With PET-OMat-S+D3(BJ) (machine-learned potential), we obtain for BCl (P4$_{2}$/nmc, #137) (P = 1.5 GPa) a volume of 19.2 Å³/atom. In experiments on BCl (P42/nmc) at ambient pressure, the volume is 22.29 Å³/atom (diffraction). With PET-MAD-S 1.6 (machine-learned potential), we obtain for CaZrHf$_{2}$O$_{7}$ (C2, #5) a volume of 15.3 Å³/atom. Calculations on SbSO$_{3}$F (P2$_{1}$/m, #11) with HSE06 yield a volume of 18.0 Å³/atom. With r2SCAN+SOC, we obtain for ordered Ge$_{0.2}$Sn$_{0.8}$S (R$\bar{3}$m, #166) a volume of 23.5 Å³/atom. Calculations on VTaGe4 (C2/m) (at 20 GPa) with HSE06 yield a volume of 13.7 Å³/atom. Calculations on Ag$_{2}$ZnPbTe$_{4}$ (I$\bar{4}$2m, #121) (P = 2 GPa) with HSE06 yield a volume of 31.7 Å³/atom. Calculations on Sr$_{4}$PBiO (I4mm, #107) with PBEsol+D3 yield a volume of 28.2 Å³/atom. Calculations on Al$_{2}$BiPTe$_{4}$ (P2/m, #10) with PET-OMAD-S (machine-learned potential) yield a volume of 25.9 Å³/atom. With BLYP, we obtain for K3P (P63/mmc) a volume of 37.8 Å³/atom. Calculations on Ga$_{5}$Al$_{2}$P$_{3}$Sb$_{4}$ (R3m, #160) (P = 3 GPa) with PBEsol yield a volume of 23.8 Å³/atom. With vdW-DF, we obtain for ZrSSe (P3m1) (+1% biaxial strain in the (0001) plane) a volume of 27.0 Å³/atom. Calculations on Ba$_{2}$Cu$_{2}$HfS$_{5}$ (C2/m, #12) with r2SCAN yield a volume of 22.2 Å³/atom. With r2SCAN+D3(BJ), we obtain for Hf2TiSe6 (C2/m) a volume of 24.8 Å³/atom. With PBEsol, we obtain for Ir3Pt (R-3m) a volume of 14.3 Å³/atom. With LDA, we obtain for TiCu$_{2}$Al (Fm$\bar{3}$m, #225) (+1.5% [110] uniaxial strain) a volume of 12.9 Å³/atom. Experimentally, unstrained TiCu2Al (Fm-3m) has a volume of 13.66 Å³/atom (diffraction). Calculations on CaZnBiH (P3m1, #156) with r2SCAN yield a volume of 20.7 Å³/atom. Calculations on RbKNaTaSe$_{4}$ (I$\bar{4}$, #82) with r2SCAN+D3(BJ)-ATM yield a volume of 33.6 Å³/atom. With PBEsol, we obtain for ScLa (P4/nmm, #129) a volume of 28.6 Å³/atom. Calculations on Cd$_{5}$Ag (P$\bar{6}$m2, #187) with r2SCAN yield a volume of 20.4 Å³/atom. With MACE-MPA-0 (machine-learned potential), we obtain for RbNaMgO$_{2}$ (C2/c, #15) (P = 15 GPa) a volume of 13.7 Å³/atom. Calculations on HfMoSi$_{4}$C$_{6}$ (Pmm2, #25) with MS1 yield a volume of 11.6 Å³/atom. With PBEsol, we obtain for ordered GaSb$_{0.75}$P$_{0.25}$ (P$\bar{4}$3m, #215) (-4.5% [111] uniaxial strain) a volume of 25.6 Å³/atom. With r2SCAN, we obtain for Ta$_{3}$W$_{5}$ (Im$\bar{3}$m, #229) a volume of 16.5 Å³/atom. With PBEsol, we obtain for SrMgZnAl$_{2}$ (I$\bar{4}$m2, #119) a volume of 22.6 Å³/atom.